DFT results

According to HSE03, InGa2P3 (I-4m2) (on the lattice of InGa2As3) has a calculated band gap of 1.13 eV.

At the DFT-PBEsol level, tetragonal Sn (P4/nmm, tetragonal) (-2% uniaxial strain along [001]) shows a V/N of 28.0 Å³/atom. As measured, unstrained Sn (I41/amd) has a volume of 27.06 Å³/atom (298 K, diffraction).

According to r²SCAN+SOC, Th2InH4 (I4/mcm) has a formation energy from the elements of -0.56 eV atom⁻¹.

According to DFT (r2SCAN), Ta3Co2NiSi3 (P3m1) (remark: doubtful: it includes the strain energy of another functional's geometry) has a formation energy from the elements of -0.31 eV atom⁻¹.

According to DFT (r2SCAN), orthorhombic ordered Sn0.25Si0.25Ge0.5 (Pmm2, orthorhombic) (remark: doubtful: it includes the strain energy of another functional's geometry) has a formation energy from the elements of 0.08 eV atom⁻¹.

At the DFT-PBE level, hexagonal CoIr (P63/mmc, hexagonal) (remark: not the ground state) shows a total magnetic moment per atom of 0.84 μB/atom.

According to DFT (r2SCAN), tetragonal Mo5Ge3 (I4/mcm, tetragonal) (-0.8% biaxial strain in the (001) plane) has a V/N of 14.9 Å³/atom.

At the Vashishta (force field) level, wurtzite InP (P63mc, hexagonal) shows a Hill shear modulus of 31.86 GPa, a Young's modulus E in the Hill approximation of 82.63 GPa, a ΔE relative to the ZB phase of 3.97 meV/atom, a Poisson's ratio νH in the Hill approximation of 0.297, a hardness (Vickers, empirical estimate) of 4.811 GPa and a speed of sound (longitudinal, polycrystalline) of 4.851 km s⁻¹. Experiment gives InP (F-43m) a shear modulus of 34 GPa. Experiment gives InP (zincblende, F-43m) a Young's modulus of 92 GPa (single crystal, 300 K, any direction within (111) plane, derived from measured elastic constants, ultrasound velocity), a Poisson's ratio of 0.369 (single crystal, 300 K, stress and transverse strain within {111} plane, from measured elastic constants, ultrasonic wave velocities), a hardness of 520 kgf/mm² and a longitudinal speed of sound of 5.13 km/s (300 K).

At the DFT (LDA) level, MnFePtNi (Cmmm) (at 3 GPa) (remark: doubtful) shows a density of electronic states g(E) within roughly 0.2 eV on either side of the Fermi level of 1.305 states/eV per atom.

At the DFT-PBEsol level, tetragonal ordered Sn0.5Ge0.5 (I-4m2, tetragonal) shows a formation energy from the elements of 0.10 eV atom⁻¹.

At the DFT-PBEsol level, a two-dimensional crystal of Sb2SeTe2 (+0.5% uniaxial strain along a shortest lattice vector) shows a mean nearest-neighbour (NN) spacing of 2.934 Å, a z_max − z_min of the atomic positions of 7.212 Å, a shortest Sb nearest-neighbour distance of 2.799 Å, a longest Sb bond length in the first coordination shell of 3.134 Å and a transverse in-plane strain ε_trans of -0.157 %.

According to DFT (LDA), GeIn2Te4 (R-3m) has a formation energy from the elements of -0.08 eV atom⁻¹.

According to DFT (r2SCAN), rock-salt MgS has a hole eff. mass (directional harmonic avg.) of 0.520 m_0.

According to DFT-PBEsol, rhombohedral Cu3ISn2N (R3m, rhombohedral) has a formation energy from the elements of 0.25 eV atom⁻¹.

At the DFT (r2SCAN) level, cubic ordered AgBr0.75Cl0.25 (Pm-3m, cubic) shows an effective mass of electrons of 0.23 m_0.

At the DFT-PBEsol level, a two-dimensional crystal of PtSSe (+1.2% biaxial strain in its plane) shows a calculated band gap of 1.45 eV.

According to SCAN, orthorhombic SnC (Pmma, orthorhombic) has a density of electronic states g(E) within roughly 0.2 eV on either side of the Fermi level of 0.323 states/eV per atom.

According to DFT-PBE, orthorhombic ZrRuCo5Ge6 (Cmm2, orthorhombic) (-1.5% biaxial strain in the (010) plane) has a density of electronic states g(E) within roughly 0.4 eV on either side of the Fermi level of 0.714 states/eV per atom.

At the PET-OMAD-S (machine-learned potential) level, hexagonal ScTi6Mo (P-6m2, hexagonal) shows a lowest q = 0 optical phonon frequency ν_opt (minus sign if imaginary) of 80.90 1/cm.

At the rSCAN level, rhombohedral InGaAl2O6 (R3, rhombohedral) (at 5 GPa) (remark: doubtful) shows a hole eff. mass (directional harmonic avg.) of 1.823 m_0.

According to DFT-PBE, tetragonal Ba2ScSbO6 (P4/mmm, tetragonal) (remark: doubtful: it includes the strain energy of another functional's geometry) has a formation energy from the elements of -2.60 eV atom⁻¹.

At the DFT-PBE level, hexagonal Mg2SiO4 (P63mc, hexagonal) shows a total energy with respect to the I4/mmm structure of 54.35 meV/atom.

According to DFT (r2SCAN), L12 Fe3Ni (remark: doubtful) has a V/N of 11.6 Å³/atom.

At the DFT (r2SCAN) level, trigonal CdZn2S3 (P3m1, trigonal) (-3.6% uniaxial strain along [1-100], other dimensions held) shows an effective mass of electrons of 0.19 m_0.